Simulation summary

PBEsol gives Ti4TaN4 (I4/m) an elastic constant C33 of 485.1 GPa, an elastic constant C44 of 133.4 GPa, a Poisson's ratio (Hill average) of 0.254, a longitudinal speed of sound in a polycrystal of 7.989 km/s, a transverse speed of sound in a polycrystal of 4.588 km/s and an elastic Debye temperature of 694.1 K. r2SCAN gives a neutral In-on-Ba antisite in BaCu2InS4 (I-42m) (32-atom cell) a mean outward shift of the defect site's first shell of neighbours of -0.224 Å and a largest shift of a host atom of 0.392 Å. HSE06 gives a (100) film of V3C (about 8 Å thick, with Nb for the outermost V) a calculated band gap of 0.00 eV. r2SCAN predicts that Se substituting for Cl in Cs2NaYCl6 (Fm-3m) (1 in 24) has a calculated widest gap near the Fermi level of 3.994 eV and a calculated gap between filled and empty levels of 0.000 eV. rVV10 predicts that a (10-10) film of Y3CuAl5 (about 12 Å thick (on the ordered crystal's own axes), with La for the outermost Y) has a density of states within about 0.2 eV of the Fermi level of 0.598 states/eV per atom. PET-OMat-S (machine-learned potential) gives a neutral sulfur monovacancy (v$_{\mathrm{S}}$) (site 4 of 7) in S$_7$TeVW$_3$ (P3m1) (36-atom cell, μ$_i$ = μ$_i$(pure element)) (remark: doubtful: it includes the strain energy of another functional's geometry) a formation energy of 3.14 eV. HSE06 predicts that a neutral oxygen monovacancy (V$_{\mathrm{O}}$) (next to 2 Zn) in CdO$_2$Zn (Cmmm) (32-atom host supercell) has a calculated widest gap near the Fermi level of 2.034 eV and a calculated gap between filled and empty levels of 2.034 eV. PBEsol gives Ag substituting for In (site 1 of 3) in Y2PdIn8 (P4/mmm) (1 in 24) a density of states within about 0.4 eV of the Fermi level of 0.363 states/eV per atom. HSE06 gives O substituting for N (site 6 of 7) in HfTi3Cr3N7 (I4mm) (14.3% O) (remark: not the ground state) a net spin moment of the cell of 9.046 μB and a largest spin moment on one atom of 3.158 μB. r2SCAN+rVV10 gives neutral selenium on the platinum site (Se$_{\mathrm{Pt}}$) in PtSe$_4$Sn (P$\bar{3}$m1) (24-atom cell, μ$_i$ = μ$_i$(pure element)) (remark: doubtful: it includes the strain energy of another functional's geometry) a formation energy of 2.12 eV. AM05 predicts that Ca2MgCu4 (I4/mcm) has a density of states within about 0.4 eV of the Fermi level of 0.484 states/eV per atom. LDA gives a (010) slab of Al$_3$InSb$_4$ (Cm) (11.1 Å thick layer) an ionization energy of 4.86 eV. PBEsol predicts that a (001) slab of Cl$_4$KTl (I4$_1$/a) (15.1 Å thick layer) has an ionization energy of 7.66 eV. PET-MAD-S 1.6 (machine-learned potential) predicts that CuGaGe (F$\bar{4}$3m) has a longitudinal speed of sound in a polycrystal of 4.337 km/s, a transverse speed of sound in a polycrystal of 2.155 km/s and an elastic Debye temperature of 284.0 K. HSE06 gives a (11$\bar{2}$0) slab of BaCaF$_2$ (R$\bar{3}$m) (10.9 Å thick layer) (remark: doubtful: it includes the strain energy of another functional's geometry) a surface energy of 0.41 J/m². r2SCAN+D3(BJ) predicts that PdSSe (P3m1) has a density of states within about 0.2 eV of the Fermi level of 0.337 states/eV per atom and a mean Fermi velocity of 4.745 10⁵ m/s. r2SCAN gives a neutral Hf-on-Pt antisite in HfPtPd2 (P4/mmm) (32-atom cell) a mean outward shift of the defect site's first shell of neighbours of 0.037 Å and a largest shift of a host atom of 0.135 Å. rVV10 gives C$_2$Si$_2$U$_3$ (I4/mmm) a density of states within about 0.4 eV of the Fermi level of 1.425 states/eV per atom, a spin polarisation near the Fermi level of 46.06 % and a largest spin moment on one atom of 1.315 μB. HSEsol gives a (010) slab of GeS$_3$Sc$_6$Se$_2$ (C2/m) (5.6 Å thick layer) (remark: doubtful: it includes the strain energy of another functional's geometry) a surface energy of 1.02 J/m². EV93 gives the (010) surface of BaTeI (Immm) (6.5 Å film) an ionization energy of 4.76 eV. HSE06 predicts that a neutral tantalum monovacancy (V$_{\mathrm{Ta}}$) in MoTa$_2$Ti$_6$ (P$\bar{3}$) (27-atom host supercell) has a density of states within about 0.4 eV of the Fermi level of 0.750 states/eV per atom. PBEsol gives AgAuCuI$_4$ (C2) a density of states within about 0.4 eV of the Fermi level of 0.653 states/eV per atom and an energy of mixing from AgCu2I4 and AgAu2I4 in the I-4 structure of -2.678 meV/atom. PBEsol predicts that Cl$_6$Cs$_2$Ta (P$\bar{3}$m1) has a volume of 29.1 Å³ per atom. In experiments on Cl6Cs2Ta (Fm-3m), the volume is 30.10 Å³/atom (200 K, diffraction). WC predicts that lithium at the nickel position (Li$_{\mathrm{Ni}}$) in wolframite-type nickel molybdate (P2/c) (sublattice concentration 1/4) (remark: not the ground state) has a net spin moment of the cell of 5.035 μB and a largest spin moment on one atom of 1.255 μB. PBEsol gives a neutral aluminum monovacancy (V$_{\mathrm{Al}}$) in Al$_2$In$_3$N$_5$ (Imm2) (30-atom cell, μ$_i$ = μ$_i$(pure element)) a formation energy of 9.02 eV. LDA gives selenium at the silicon position (Se$_{\mathrm{Si}}$) in Ca$_3$OSi (Imma) (sublattice concentration 1/6) (remark: doubtful: it includes the strain energy of another functional's geometry) a substitution energy of -0.82 eV. HSE06 predicts that a (100) thin film of H$_2$INa$_3$ (thickness ≈ 9 Å, indices referred to the ordered cell) has a calculated band gap of 4.43 eV. bond-order (force field) predicts that a (010) slab of Cd$_3$SeTe$_2$ (Cc) (13.5 Å thick layer) has a surface energy of 0.63 J/m². PET-OMat-S (machine-learned potential) predicts that a (001) slab of LaMg$_2$Y$_2$ (Cmcm) (11.0 Å thick layer) has a surface energy of 0.76 J/m². rev-vdW-DF2 predicts that a neutral bismuth monovacancy (V$_{\mathrm{Bi}}$) in Ba$_5$Bi$_2$P (P$\bar{1}$) (32-atom host supercell) has a density of states within about 0.4 eV of the Fermi level of 0.667 states/eV per atom. MACE-MPA-0 (machine-learned potential) gives a neutral Sb vacancy (site 1 of 2) in GaAl5As4Sb2 (P3m1) (48-atom cell, from the pure elements) a formation energy of 2.21 eV. BEEF-vdW predicts that HgPb$_3$Sn$_2$Te$_6$ (P$\bar{1}$) has a density of states within about 0.4 eV of the Fermi level of 0.289 states/eV per atom.